Simulation summary

formula, space group, case, functional, remark, result, measured
ScAlN₂, P3m1, -, GGA-PBE, -, mass per unit volume 3.310 g/cm3; average distance from each atom to its closest neighbor 1.969 Å; a 3.316 Å; lattice parameter c 15.80 Å; average nearest-neighbor distance around Sc (CN = 4) 2.066 Å, -
h-ScN, P63/mmc, "(11-20) surface, 5.5 Å film", GGA-PBE, -, calculated band gap 1.06 eV, bulk ScN (Fm-3m): band gap = 0.9 eV
In₄PN₃, P-43m, -, GGA-PBE, -, mass per unit volume 6.007 g/cm3; average distance from each atom to its closest neighbor 2.263 Å; a 5.279 Å; average nearest-neighbor distance around P (CN = 4) 2.458 Å; average nearest-neighbor distance around N (CN = 4) 2.235 Å, -
MgZn₂O₃, P3m1, "N at the O position (NO) (next to 3 Mg and 1 Zn), 1 in 12", GGA-PBEsol, -, net spin magnetization integrated over the cell 1 Bohr magnetons; largest local spin magnetic moment μ_spin 0.470 Bohr magnetons, -
HfZrCu, I4mm, -, GGA-PBE, doubtful: it includes the strain energy of another functional's geometry, E_f -0.14 eV/atom, -
Bi₅Sb₃, R3m, "As at the Sb position (AsSb), 1 in 12", PBE+D3(BJ), -, ΔE_sub 0.12 eV, -
Ca₂Sc₂CP₂, P-6m2, "Ge at the P position (GeP), 12.5% Ge", r²SCAN, -, density of states within about 0.4 eV of the Fermi energy 0.266 states/eV per atom, -
titanium, P6/mmm, "(10-10) surface, 14.5 Å film", GGA-PBE, -, E_surf 2.41 J/m^2, Ti (P63/mmc): mean surface energy = 1.7 J/m²
WMoS₂Te₂, P-6m2, "neutral H interstitial (Hᵢ), 24-atom cell, from the pure elements", r²SCAN+rVV10, doubtful: it includes the strain energy of another functional's geometry, formation energy E_f 0.41 eV, -
InGaSe₂, -, "Zn at the In position (ZnIn) in a sheet, 1 in 8", r²SCAN+rVV10, doubtful: it includes the strain energy of another functional's geometry, ΔE_sub 0.82 eV, -
α-trisilicon tetranitride, -, "S at the N position (SN) (site 2 of 4), 1 in 16", RPBE, -, net spin magnetization integrated over the cell 0.997 Bohr magnetons; largest local spin magnetic moment μ_spin 0.169 Bohr magnetons, -
wurtzite cadmium monosulfide, -, "(11-20) surface, 10.3 Å film", r²SCAN, -, E_surf 0.43 J/m^2, -
Ga₂Al₃As₅, R3m, "(11-20) surface, 4.1 Å film", PET-MAD-S 1.6 (machine-learned potential), -, E_surf 0.63 J/m^2, -
α-beryllium dichloride, -, -, r²SCAN+D3(BJ), -, a 5.144 Å; unit cell dimension b 9.683 Å; lattice parameter c 5.201 Å; mass per unit volume 2.049 g/cm3; average distance from each atom to its closest neighbor 2.026 Å; average nearest-neighbor distance around Cl (CN = 2) 2.026 Å, "a = 5.285, b = 9.807, c = 5.227 Å (diffraction, on the paper's own axes), density = 1.899 g/cm³ (α' (metastable, orthorhombic body-centred, SiS2 type))"
CGSe, P-4m2, -, r²SCAN+rVV10, -, K_0 74 GPa, "CuGaSe2 (chalcopyrite, I-42d): bulk modulus = 71 GPa"
MgScSe₂I, I-4m2, "(100) surface, 8.5 Å film", GGA-PBEsol, -, E_surf 0.31 J/m^2, -
CuAsN₂, I-42d, "(110) surface, 9.6 Å film", HSE, -, valence band maximum below the vacuum level 5.82 eV, -
PtPdSe₂S₂, P-1, "neutral missing S atom (VS) (next to 2 Pt and 1 S), 24-atom cell, from the pure elements", GGA-PBEsol, doubtful: it includes the strain energy of another functional's geometry, formation energy E_f 3.00 eV, -
silicon monophosphide, -, isolated sheet, LDA, -, electron affinity (EA) 4.24 eV, -
MgCdSn₂O₆, R3, "Cu at the Mg position (CuMg), 1 in 4", GGA-PBE, -, ΔE_sub 5.33 eV, -
YCu, Pm-3m, "(110) surface, 12.3 Å film", GGA-PBE, -, density of states within about 0.2 eV of the Fermi energy 0.794 states/eV per atom, -
rock-salt KCl, Fm-3m, "(110) surface, 8.8 Å film", GGA-PBEsol, -, electron affinity (EA) 1.39 eV, KCl (Fm-3m): electron affinity = 0.413 eV
titanous chloride, -, isolated sheet, GGA-PBE, -, valence band maximum below the vacuum level 5.22 eV, -
corundum-type diindium trioxide, -, "(0001) surface, 9.7 Å film", LDA, -, calculated band gap 1.53 eV, "bulk In2O3 (corundum type, R-3c): band gap = 3.0 eV (approximate)"
Zr₂N, P4₂/mnm, "(001) surface, 4.9 Å film", GGA-PBEsol, -, average distance from each atom to its closest neighbor 2.118 Å; film thickness t from the outermost nuclear positions 3.135 Å; shortest interatomic distance 2.067 Å, -
Sr₄Pt₃AuAs₄, Pmm2, "neutral missing As atom (VAs) (site 3 of 4), 24-atom cell", GGA-PBE, -, density of states within about 0.4 eV of the Fermi energy 0.462 states/eV per atom, -
FePtPd, P1, -, GGA-PBE, -, a 2.782 Å; unit cell dimension b 4.636 Å; lattice parameter c 7.102 Å; mass per unit volume 13.55 g/cm3; average distance from each atom to its closest neighbor 2.615 Å; average nearest-neighbor distance around Pd (CN = 12) 2.768 Å, -
WSeTe, P63mc, -, HSE06@PBE, -, calculated band gap 1.17 eV, -
YAl3N4, Cm, -, GGA-PBEsol, -, E_f -1.36 eV/atom, -
MoVS₃Te, Pm, "isolated sheet, 1 layer", PBE+D3(BJ), "doubtful: the average over energy may be far from the value at the Fermi level itself, and can even change the other way", density of states within about 0.2 eV of the Fermi energy 0.683 states/eV per atom, -
MgZn2S3, -, "(010) film, about 12 Å thick ({110} on the underlying cubic axes), with Te for the outermost S", revPBE+D3(BJ), -, calculated band gap 1.37 eV, -
TaW₂, P-3m1, "(10-10) surface, 3.9 Å film", GGA-PBEsol, -, calculated band gap 0.00 eV, -